First-principles data

LDA predicts that ZrIr4Zn [F-43m, no. 216] has a density of states within about 0.2 eV of the Fermi level of 0.782 states/eV per atom.
r²SCAN gives Nb2CTi [R-3m, no. 166] a density of 6.736 g/cm³, a mean distance to the nearest neighbour of 2.390 Å, a lattice constant a of 3.084 Å, a lattice constant c of 22.06 Å and a mean distance from the Ti site to its 6 nearest neighbours of 2.991 Å.
optB88-vdW gives NaLuS2 [R-3m, no. 166] (remark: without LO-TO splitting) a top optical phonon of 284 cm-1.
PBEsol gives Au2SnBi [P-6m2, no. 187] an energy of formation of -0.12 eV/atom.
PBEsol gives Na2CuF4 [P21/c] (-1.5% biaxial strain in the (100) plane) a longest distance from F to its first shell of neighbours of 1.929 Å and a strain normal to the (100) plane of 1.283 %.
HSE06@PBE gives PbF2 [Fm-3m, no. 225] a theoretical smallest direct gap of 5.817 eV. In experiments on PbF2 (Fm-3m), the band gap is 5.0 eV (cubic).
r²SCAN gives PbSnSe2 [R-3m, no. 166] (+1.2% uniaxial strain along [11-20]) a lattice constant c of 21.04 Å, a density of 7.045 g/cm³, a mean distance to the nearest neighbour of 3.032 Å, a shortest distance from Sn to its first shell of neighbours of 3.016 Å, a longest distance from Sn to its first shell of neighbours of 3.027 Å and a mean transverse strain of -0.370 %.
HSE06@PBE gives C2SiN4 [Cc, no. 9] (+0.75% shear strain between [010] and [001]) (remark: doubtful: the k-points may have missed a band edge, or a crossing of bands) a theoretical band gap of 2.93 eV.
PBEsol gives Cu3Sn [Pm-3m, no. 221] a volume of 13.9 Å³/atom. Measurements on Cu3Sn (Cmcm) find a volume of 14.28 Å³/atom (293 K, diffraction).
PET-OMat-S (machine-learned potential) predicts that NaBiSe2 [Fd-3m, no. 227] has an energy of formation of -0.73 eV/atom.
PBE+U gives Ba2SmFe3O7 [Fmm2, no. 42] a volume of 14.5 Å³/atom.
PBE predicts that SnGe4S2Se3 [R3m] (-1% biaxial strain in the (10-10) plane) has a volume of 23.5 Å³/atom.
MACE-MPA-0 (machine-learned potential) gives CrNbC2 [P-6m2, no. 187] an elastic constant C44 of 113.1 GPa, a Poisson's ratio (Hill average) of 0.336, a longitudinal speed of sound in a polycrystal of 8.033 km/s, a transverse speed of sound in a polycrystal of 3.994 km/s and an elastic Debye temperature of 619.9 K.
PET-MAD-S 1.6 (machine-learned potential) predicts that La2Ag4PbGa [R-3m, no. 166] has an energy of formation of -0.31 eV/atom.
PBE+D3(BJ) predicts that w-BN [P63mc] (remark: without LO-TO splitting) has a top optical phonon of 1122 cm-1. Experimentally, BN (hexagonal, P63/mmc) has a highest zone-centre phonon of 1370 cm⁻¹ (Lorentz oscillator parameters from literature infrared data).
r2SCAN+rVV10 predicts that B2 ZrPt has a density of states within about 0.2 eV of the Fermi level of 0.913 states/eV per atom and a mean Fermi velocity of 5.967 10⁵ m/s.